{"compound": "rhombohedral AgInSe2", "space_group": "#166", "method": "PBEsol", "V/N [Å³/atom]": 21.6, "measured": "AgInSe2 (I-42d): volume 27.00 Å³/atom (diffraction)"}
{"compound": "monoclinic BaLaFeNbO6", "space_group": "#8", "method": "r2SCAN", "V/N [Å³/atom]": 13.2}
{"compound": "Hg2Cd3Se4Te", "space_group": "Imm2", "system": "-2% biaxial strain in the (100) plane", "method": "Stillinger-Weber (force field)", "V/N [Å³/atom]": 28.3}
{"compound": "hexagonal Ba2SrI6", "space_group": "#189", "method": "r2SCAN", "V/N [Å³/atom]": 41.0}
{"compound": "Mg2Ni3Si Laves phase", "system": "ε_[0001] = -2%, uniaxial", "method": "r2SCAN", "V/N [Å³/atom]": 12.8}
{"compound": "monoclinic La6PAs5", "space_group": "#12", "method": "PET-MAD-S 1.6 (machine-learned potential)", "V/N [Å³/atom]": 28.8}
{"compound": "Hf4MoN4", "space_group": "I4/m", "method": "r²SCAN+SOC", "V/N [Å³/atom]": 12.3}
{"compound": "Ag2CuInS4", "space_group": "I-42m", "system": "+0.8% biaxial strain in the (001) plane", "method": "PET-OMat-S (machine-learned potential)", "V/N [Å³/atom]": 22.6}
{"compound": "rhombohedral ScHI2", "space_group": "#160", "method": "rVV10", "V/N [Å³/atom]": 24.2}
{"compound": "tetragonal UAgSb2", "space_group": "#129", "method": "r2SCAN", "V/N [Å³/atom]": 25.2}
{"compound": "RhSn2", "space_group": "I4/mcm", "system": "+1% biaxial strain in the (110) plane", "method": "PBEsol", "V/N [Å³/atom]": 19.6, "measured": "unstrained RhSn2 (I4/mcm): volume 19.37 Å³/atom (diffraction)"}
{"compound": "FrRb2TaTe4", "space_group": "I-42m", "system": "I-42m order", "method": "HSE06", "V/N [Å³/atom]": 47.0}
{"compound": "orthorhombic Ca2Ni6Cu3Ag", "space_group": "#44", "method": "PBEsol", "V/N [Å³/atom]": 14.1}
{"compound": "tetragonal SnS", "space_group": "#129", "system": "Cmce symmetry prior to optimization", "method": "LDA", "V/N [Å³/atom]": 23.8, "measured": "SnS (Pnma): volume 24.54 Å³/atom (diffraction)"}
{"compound": "monoclinic GaAlN2", "space_group": "#8", "method": "MACE-MPA-0 (machine-learned potential)", "V/N [Å³/atom]": 11.2}
{"compound": "orthorhombic HfSnS2Te2", "space_group": "#74", "system": "biaxial ε∥ = +1.2%, (001) plane", "method": "r2SCAN", "V/N [Å³/atom]": 28.4}
{"compound": "tetragonal CaPbMo2O8", "space_group": "#82", "method": "PBEsol", "V/N [Å³/atom]": 13.8}
{"compound": "monoclinic Cu4AlInS6", "space_group": "#8", "system": "ε_[001] = +1%, uniaxial", "method": "HSE06", "V/N [Å³/atom]": 19.3}
{"compound": "rhombohedral Ga3Al2P4As", "space_group": "#160", "method": "SOGGA11", "V/N [Å³/atom]": 20.8}
{"compound": "orthorhombic La3Rh4Ga4", "space_group": "#71", "method": "PET-OMAD-S (machine-learned potential)", "remark": "doubtful: it relaxed to a cell whose proportions differ from the given one's by over 8%", "V/N [Å³/atom]": 20.0}
{"compound": "rhombohedral C4Cl3CoO4Ge", "space_group": "#146", "method": "rev-vdW-DF2", "V/N [Å³/atom]": 19.4}
{"compound": "Ga4AlInN6", "space_group": "Cmmm", "system": "+1.6% uniaxial strain along [001]", "method": "PBEsol", "V/N [Å³/atom]": 9.9}
{"compound": "tetragonal InSe", "space_group": "#139", "method": "PET-OMat-S (machine-learned potential)", "V/N [Å³/atom]": 25.7}
{"compound": "tetragonal GeSnSTe", "space_group": "#119", "method": "r2SCAN", "V/N [Å³/atom]": 26.1}